DFT results

formula & symmetry & system & functional & result & measured \\
\hline
C54 titanium disilicide & - & -2% uniaxial strain along [001] & DFT (PBEsol) & lattice constant a 4.793 Å; lattice constant b 8.200 Å; lattice constant c 8.338 Å; density 4.217 g/cm³; mean distance to the nearest neighbour 2.495 Å; shortest distance from Ti to its first shell of neighbours 2.505 Å & TiSi2 (Fddd): a = 4.8, b = 8.268, c = 8.552 Å (diffraction, on the paper's own axes); unstrained TiSi2 (Fddd): density 4.043 g/cm³ \\
tetragonal HfO6Pb2Ti & I4mm & at 5 GPa & r2SCAN meta-GGA & lattice constant a 5.634 Å; lattice constant c 8.132 Å; density 9.477 g/cm³; mean distance to the nearest neighbour 2.051 Å & - \\
chromium(III) chloride (CrCl3) & - & nanosheet & DFT (PBE) & lattice constant a 6.051 Å; mean distance to the nearest neighbour 2.357 Å; height between the outermost atoms 2.672 Å & - \\
WGeSi & Cm & +1.6% uniaxial strain along [001] & DFT (PBEsol) & lattice constant a 8.626 Å; lattice constant b 3.243 Å; lattice constant c 12.84 Å; density 11.02 g/cm³; mean distance to the nearest neighbour 2.627 Å; shortest distance from W to its first shell of neighbours 2.603 Å & - \\
Nb2Se2STe & - & sheet & DFT (PBEsol) & lattice constant a 3.427 Å; lattice constant b 5.984 Å; mean distance to the nearest neighbour 2.542 Å; height between the outermost atoms 3.479 Å; shortest distance from Nb to its first shell of neighbours 2.428 Å; longest distance from Nb to its first shell of neighbours 2.801 Å & - \\
orthorhombic Co6Tl6Zr & Immm & - & DFT (PBE) & lattice constant a 5.388 Å; lattice constant b 9.192 Å; lattice constant c 9.266 Å & - \\
tetragonal As2LaRh2 & P4/nmm & - & r2SCAN meta-GGA & lattice constant a 4.326 Å; lattice constant c 9.936 Å; density 8.834 g/cm³; mean distance to the nearest neighbour 2.636 Å; shortest distance from As to its first shell of neighbours 2.454 Å; longest distance from As to its first shell of neighbours 2.551 Å & a = 4.313, c = 9.879 Å (tetragonal CaBe2Ge2-type, powder XRD) \\
hexagonal AgB2Li & P-6m2 & at 6 GPa & DFT (PBE) & lattice constant a 4.037 Å; lattice constant c 3.127 Å; density 5.133 g/cm³; mean distance to the nearest neighbour 1.947 Å; mean distance from the Ag site to its 3 nearest neighbours 2.331 Å & - \\
WMo5 & P2/m & - & DFT (PBEsol) & lattice constant a 2.717 Å; lattice constant b 4.437 Å; lattice constant c 7.675 Å; density 11.91 g/cm³; mean distance to the nearest neighbour 2.711 Å; β of the conventional cell 90.08 ° & - \\
monoclinic Co3F8Li4O & Cm & +2% biaxial strain in the (100) plane & r2SCAN meta-GGA & lattice constant a 9.473 Å; lattice constant b 2.877 Å; lattice constant c 11.51 Å; density 4.032 g/cm³; mean distance to the nearest neighbour 2.010 Å; shortest distance from F to its first shell of neighbours 1.946 Å & - \\
rhombohedral BiO3Ru & R3c & - & r2SCAN meta-GGA & lattice constant a 5.748 Å; lattice constant c 12.73 Å; density 9.796 g/cm³; mean distance to the nearest neighbour 2.114 Å; shortest distance from O to its first shell of neighbours 2.051 Å; longest distance from O to its first shell of neighbours 2.067 Å & - \\
monoclinic PdPtTe4 & C2/m & +0.8% biaxial strain in the (001) plane & DFT (PBEsol) & lattice constant a 12.47 Å; lattice constant b 4.070 Å; lattice constant c 6.971 Å; density 9.265 g/cm³; mean distance to the nearest neighbour 2.694 Å; shortest distance from Pd to its first shell of neighbours 2.694 Å & - \\
Ga2TeSe & P-6m2 & at 3 GPa & PBE+D3(BJ) & lattice constant a 3.865 Å; lattice constant c 15.43 Å; density 5.757 g/cm³; mean distance to the nearest neighbour 2.478 Å; shortest distance from Ga to its first shell of neighbours 2.394 Å; longest distance from Ga to its first shell of neighbours 2.611 Å & - \\
FeMnVO6 & P42nm & - & PBE+U & lattice constant a 4.562 Å; lattice constant c 8.798 Å & - \\
hexagonal Br2MnN2V & P-6m2 & -0.75% biaxial strain in the (0001) plane & rev-vdW-DF2 & lattice constant a 3.290 Å; lattice constant c 10.88 Å; density 4.779 g/cm³; mean distance to the nearest neighbour 2.128 Å; shortest distance from Br to its first shell of neighbours 2.600 Å; longest distance from Br to its first shell of neighbours 2.600 Å & - \\
rhombohedral CGeSiSn & R3m & -1% biaxial strain in the (0001) plane & DFT (PBE) & lattice constant a 3.733 Å; lattice constant c 18.64 Å; density 5.127 g/cm³; mean distance to the nearest neighbour 2.106 Å; shortest distance from Si to its first shell of neighbours 1.901 Å; longest distance from Si to its first shell of neighbours 1.901 Å & - \\